Al2GaB2N5 in Cm, no. 8, +5.4% shear, axes [001] and [010] by r2SCAN meta-GGA → computed band gap 3.59 eV
ZnPtGe4N4 in P4_2/mcm, no. 132 by DFT (PBEsol) → hole mass (harmonic mean over directions) 1.529 m_e
Mn4NiCo3 in Im-3m, no. 229 by HSE06 hybrid DFT → volume 12.9 Å³ per atom
BiK2CsF6 in R3, no. 146, under an applied pressure of 3 GPa by r2SCAN meta-GGA (remark: without LO-TO splitting) → highest zone-center phonon 442 cm⁻¹
NbMn4Cd in F-43m by MACE-MPA-0 (machine-learned potential) → formation energy 0.03 eV per atom
SrH2GeO2BrCl in Cm, no. 8 by AM05 → volume 17.0 Å³ per atom
zircon-type lutetium phosphate in I4_1/amd, no. 141, under an applied pressure of 6 GPa by DFT (PBEsol) (remark: without LO-TO splitting) → highest zone-center phonon 1081 cm⁻¹; vs measured: LuPO4 (I41/amd) at ambient pressure: highest zone-centre phonon 1069 cm⁻¹ (single crystal, polarized micro-Raman at room temperature)
Ag4Sc3Y in Im-3m, no. 229 by vdW-DF-cx → density of states within about 0.4 eV of the Fermi level 0.942 states/eV per atom
CuLaO2 in C2/m, no. 12 by MACE-MPA-0+D3(BJ) (machine-learned potential) → volume 18.0 Å³ per atom; vs measured: CuLaO2 (R-3m): volume 18.10 Å³/atom (diffraction)
Ga2Al3As4Bi in R3m by HISS → computed smallest direct gap 0.416 eV
InGd2La in P4/mmm, no. 123 by r2SCAN meta-GGA (remark: not the ground state) → lowest optical phonon at the zone centre (negative if imaginary) -59.18 cm⁻¹
MgCN2 (magnesium cyanamide) in R-3m, no. 166, +1.5% shear, axes [11-20] and [1-100] by GW (G0W0 from r2SCAN) → computed smallest direct gap 6.851 eV
CoMnO3 in R-3 by r2SCAN meta-GGA → magnetic moment 0.00 μB per atom; vs measured: saturation moment per atom 0.14 μB (ilmenite, approximate, per formula unit)
post-perovskite calcium stannate by DFT (PBEsol) (remark: without LO-TO splitting) → highest zone-center phonon 668 cm⁻¹
BiCdInBr2Cl4 in C2, no. 5 by PET-OMAD-S (machine-learned potential) → transverse speed of sound in a polycrystal 1.121 km/s, elastic Debye temperature 118.2 K
IrTiGe in P-6m2, no. 187, uniaxially strained by -0.75% along [0001] by r2SCAN meta-GGA → mean transverse strain 0.097 %
CsInW2O8 in P-3m1, -3% biaxial strain in the (10-10) plane by r2SCAN meta-GGA → static dielectric constant 5.4
Cu4AuHf in F-43m, no. 216 by r2SCAN+SOC → volume 13.6 Å³ per atom
ordered Cd0.25Hg0.75O in Pm, no. 6, biaxial ε_∥ = +2%, (010) plane by rVV10 → lowest optical phonon at the zone centre (negative if imaginary) 38.96 cm⁻¹
Na3LuF6 in R3 by HSE06 hybrid DFT → computed smallest direct gap 8.531 eV
In2S in Cmcm, -4.5% biaxial strain in the (001) plane, other dimensions held by r2SCAN meta-GGA → lowest optical phonon at the zone centre (negative if imaginary) -51.56 cm⁻¹
fluorite thorium dioxide, uniaxially strained by -0.75% along [111] by PET-MAD-S 1.6+D3(BJ) (machine-learned potential) → volume 14.5 Å³ per atom; vs measured: unstrained ThO2 (Fm-3m): volume 14.57 Å³/atom (diffraction)
SnIn in P4/mmm, no. 123 by rMS-RPBEl → density of states within about 0.2 eV of the Fermi level 0.503 states/eV per atom, mean Fermi velocity 11.81 10⁵ m/s
Sb2Se2Te in R3m, no. 160, uniaxially strained by -1% along [0001] by r2SCAN+D3(BJ) → computed smallest direct gap 0.488 eV
ordered HfS0.5SeTe0.5 in P3m1, no. 156 by r2SCAN+rVV10 → volume 25.8 Å³ per atom
ZrCuIn in F-43m by MACE-MPA-0 (machine-learned potential) → longitudinal speed of sound in a polycrystal 4.540 km/s, transverse speed of sound in a polycrystal 2.493 km/s, elastic Debye temperature 302.1 K
B5N4Sb in I-4 by PET-MAD-S 1.6+D3(BJ) (machine-learned potential) → bulk modulus 201 GPa
NaMg2InSe3S in Cm by r2SCAN meta-GGA (remark: doubtful) → hole mass (harmonic mean over directions) 0.722 m_e
alpha-aluminum fluoride in R-3c, no. 167 by DFT (PBEsol) → shear modulus (Hill average) 62.56 GPa, Young's modulus (Hill average) 124.3 GPa, elastic constant C11 110.7 GPa, elastic constant C12 -40.89 GPa, elastic constant C13 29.06 GPa, elastic constant C33 169.3 GPa
W2B (ditungsten boride) in I4/mcm, no. 140 by OFR2 → volume 12.2 Å³ per atom; vs measured: volume 12.26 Å³/atom (diffraction)
HgSnCs2Cl6 in R-3, no. 148 by DFT (PBEsol) → hole mass (harmonic mean over directions) 0.483 m_e
PbIn2I5Cl in P1, no. 1 by HSE06 hybrid DFT (remark: doubtful: it includes the strain energy of another functional's geometry) → energy of mixing from In2PbI6 and In2PbCl6 in the R3 structure 9.640 meV/atom